Simulation summary

- Ba2AuCu in Amm2, on the lattice of Ca2AuCu: r²SCAN computed band gap 0.00 eV
- NaAlGeO₄ in I-4, tetragonal: GGA-PBEsol shear modulus (Hill average) 27.16 GPa, Young's modulus (Hill average) 69.04 GPa, elastic constant C11 92.98 GPa, elastic constant C12 26.94 GPa, elastic constant C13 39.06 GPa
- RbAlSi in P-6m2, hexagonal: GGA-PBEsol (remark: without LO-TO splitting) highest zone-center phonon 436 cm-1
- Ca₂MgAsClI₂ in Pm, monoclinic: GGA-PBEsol formation energy -1.36 eV/atom
- Ca2Au2CoNiP4 in C222: GGA-PBEsol spin polarisation near the Fermi level -31.60 %
- MnSb2O6 in P-31m: rMS-RPBEl magnetic moment 0.56 μB/atom [lab value: saturation moment per atom = 0.5444 μB (powder, in a saturating field, 2.4 K, pulsed-field magnetisation up to 25 T)]
- Pd5Ag3 in Cmmm, +0.8% uniaxial strain along [010]: r²SCAN lattice constant a 7.850 Å, lattice constant b 8.152 Å, lattice constant c 3.936 Å, density 11.28 g/cm³, mean distance to the nearest neighbour 2.778 Å, shortest distance from Ag to its first shell of neighbours 2.774 Å
- Ca₂AuGa in Fm-3m, cubic: vdW-DF3-opt1 density of states within about 0.2 eV of the Fermi level 0.542 states/eV per atom, mean Fermi velocity 7.582 10⁵ m/s
- Br₃F in Cmc2₁, orthorhombic: r2SCAN+D4 computed band gap 1.65 eV
- Y₃NO₃ in R-3m, rhombohedral: PET-OMAD-S (machine-learned potential) shear modulus (Hill average) 46.75 GPa, Young's modulus (Hill average) 117.5 GPa, elastic constant C11 201.5 GPa, elastic constant C12 107.8 GPa, elastic constant C13 48.46 GPa, elastic constant C33 65.71 GPa
- RbNa₂CuS₂ in I4/mmm, tetragonal: HSE computed band gap 3.02 eV
- KCuH₂ in I-42d, tetragonal: GGA-PBEsol computed smallest direct gap 2.349 eV
- Co₃Ag₂Ru₃ in P3m1, trigonal: r²SCAN (remark: not the ground state; without LO-TO splitting) highest zone-center phonon 287 cm-1
- LaScNi₂Sn₂ in P-3m1, trigonal, strained +2.25% in shear between [11-20] and [0001]: OFR2 computed band gap 0.00 eV
- PdF₄ in Fdd2, orthorhombic, (001) in-plane biaxial strain of +1.6%: GGA-PBEsol (remark: doubtful) static dielectric constant 6.0
- ZnC₄H₄S₄ in C2, monoclinic: HSE computed band gap 3.25 eV
- 1T-ZrTe₂, ε_[1-100] = +1.5%, uniaxial: HSE06+D3(BJ) computed band gap 0.00 eV
- Mg₃BN₃ in P4/mmm, tetragonal: rMS-RPBEl formation energy -0.71 eV/atom
- Pt₂In₂Sn in P-3m1, trigonal: PET-MAD-S 1.6 (machine-learned potential) volume 20.6 Å³/atom
- Al₄PAs₂Sb in R3m, rhombohedral, ε_[0001] = +2%, uniaxial: DFT-LDA computed smallest direct gap 0.713 eV
- cubic CsPbCl₃ in Pm-3m, cubic: M06-SX computed smallest direct gap 3.190 eV
- CuV₂O₆ in P-1, triclinic, ε_[001] = +0.5%, uniaxial: rev-vdW-DF2+U magnetic moment 0.11 μB/atom
- BaSe in R3m, rhombohedral: GGA-PBEsol computed smallest direct gap 2.193 eV [lab value: BaSe (NaCl type, Fm-3m): smallest direct gap = 3.66 eV (single crystal, 2 K, direct gap at X point)]
- zinc-blende ZnS, ε_[001] = +2%, uniaxial: HSE computed band gap 3.32 eV [lab value: unstrained ZnS (sphalerite, F-43m): band gap = 3.6 eV]
- CaPtAl₃ in I4mm, tetragonal: r²SCAN resistivity times mean free path, ρλ (along c) 12.71 10⁻¹⁶ Ω m²
- Na2TaBiO6 in R3, +1.6% biaxial strain in the (0001) plane, other dimensions held: DD-r2SCANH computed smallest direct gap 3.235 eV
- B₂AsSb in P-4m2, tetragonal, strained +3% in shear between [100] and [001]: HSE computed band gap 1.31 eV
- Zr2CoIr3In2 in C222: PBEsol+DMFT largest lasting moment of a d shell in the paramagnet 0.410 μB, largest instantaneous moment of a d shell 1.487 μB, mass enhancement of the quasiparticles 1.381
- NaBi₂TaO₆ in R3, rhombohedral, (10-10) in-plane biaxial strain of +3%: GGA-PBEsol energy relative to the unstrained cell 6.295 meV/atom, mean in-plane stress, positive in tension 2.276 GPa
- MgGe₄O₉ in C2, monoclinic: GGA-PBEsol electron effective mass 0.31 m_e
- Cu2InSb2 in P-3m1, on the lattice of Zn2InSb2: WC density of states within about 0.2 eV of the Fermi level 0.480 states/eV per atom
- BaMg2P2 in Fddd: GGA-PBEsol (remark: without LO-TO splitting) highest zone-center phonon 382 cm-1